Computed values

- Rh2VSn (Fm-3m, no. 225): PET-OMat-S (machine-learned potential) volume per atom 15.6 A^3/atom; vs expt.: volume = 14.84 Å³/atom (diffraction)
- PtAu (P-6m2): WC density of electronic states g(E) within roughly 0.2 eV on either side of the Fermi level 0.518 states/eV per atom, mean Fermi speed 7.181 10⁵ m/s